First-principles data

HSE06@PBE gives cubic zirconium dioxide a theoretical smallest direct gap of 5.597 eV. In the lab, ZrO2 (monoclinic, P21/c) shows a smallest direct gap of 5.3 eV (electron energy loss spectroscopy).
GW (G₀W₀@PBEsol) gives SrSnS3 in R3m (at 3 gigapascals) a theoretical smallest direct gap of 0.884 eV.